Calculated properties

At the r2SCAN+U level, Cs<sub>3</sub>SrPu<sub>2</sub>Br<sub>9</sub> (P-3m1) shows a cell volume per atom of 42 A^3/atom.
At the r2SCAN level, FeRh<sub>4</sub>Zn<sub>2</sub>In (P4/mmm) shows a mean imaginary part of the interband dielectric function from 800 to 2500 nm of 26.
At the r2SCAN level, BaAu<sub>2</sub>In (R-3m) shows an ε<sub>1</sub> at 633 nm of -6.0 and an imaginary part of the dielectric function at 633 nm of 7.9.
According to r2SCAN, Mg<sub>4</sub>IrPt<sub>2</sub> (R-3m) has a plasma frequency of 4.30 eV, a r.m.s. Fermi speed of 6.93 ×10⁵ m/s, an interconnect figure of merit ρλ of 19.4 ×10⁻¹⁶ Ω m², a min. plasma freq. of 4.23 eV, a maximum plasma frequency of 4.33 eV and a ρ<sub>0λ</sub> along the best axis of 19.2 ×10⁻¹⁶ Ω m².
According to r2SCAN+rVV10, C<sub>11</sub>H<sub>12</sub>N<sub>4</sub>O (C2/c) has a mean Bader atomic volume of carbon of 9.6 Å³, a mean Bader atomic volume of hydrogen of 5.0 Å³, a mean Bader atomic volume of oxygen of 16.8 Å³ and a mean Bader atomic volume of nitrogen of 16.1 Å³.
According to r2SCAN shifted to the HSE06 gap, cubic cadmium fluoride has a refractive index in the long-wavelength limit of 1.59, a high-frequency dielectric constant of 2.52, a RI at 589 nm of 1.60, a reciprocal dispersive power of 66, a photon energy hν at the 1 per micron onset of direct absorption of 5.98 eV and a calculated excess of the optical onset over the energy gap of 0.78 eV. Measurements on CdF2 (Fm-3m) find a refractive index of 1.576 (fluorite, single crystal, at 589 nm) and an electronic permittivity of 2.4.
According to r2SCAN, RhZn<sub>15</sub> (P-6m2) has a distance between nearest zinc atoms of 2.63 Å and a Rh–Zn nearest-neighbor distance of 2.64 Å.
According to r2SCAN, SrMgPtGe<sub>2</sub> (I-4m2) has a modulus of elasticity in shear of 48.3 GPa, a modulus of elasticity in tension of 120 GPa, a Poisson's ratio σ of 0.25, a calculated density of 7.33 g/cm3, a bulk modulus of elasticity of 78.8 GPa and a universal anisotropy index A^U of 0.11.
At the r2SCAN level, TiCr (P21/m) shows a plasma frequency of 2.55 eV, a r.m.s. Fermi speed of 2.40 ×10⁵ m/s, an interconnect figure of merit ρλ of 19.7 ×10⁻¹⁶ Ω m², a min. plasma freq. of 2.06 eV, a maximum plasma frequency of 2.82 eV and a ρ<sub>0λ</sub> along the best axis of 15.5 ×10⁻¹⁶ Ω m².
At the r2SCAN level, TmPdBi (F-43m) shows a cell volume per atom of 24 A^3/atom.
According to r2SCAN, Ag<sub>2</sub>CuRhF<sub>6</sub> (P2<sub>1</sub>/c) has a density of states effective mass for electrons of 0.49 mₑ, an effective conduction band density of states (300 K) of 8.7e+18 cm⁻³, an energy separation between the two lowest conduction bands of 0.25 eV, a hole effective mass m<sub>h</sub>* of 2.7 mₑ, a m<sub>h</sub>* (DOS) of 11 mₑ and an effective density of states in the valence band at 300 K of 9.6e+20 cm⁻³.
According to r2SCAN+rVV10, BaIn<sub>4</sub>Se<sub>7</sub> (Pmn2<sub>1</sub>) has a m<sub>h</sub>* (∥ b) of 0.43 mₑ, a hole mass parallel to the c-axis of 4.4 mₑ and a m*<sub>h</sub>,a of 4.7 mₑ.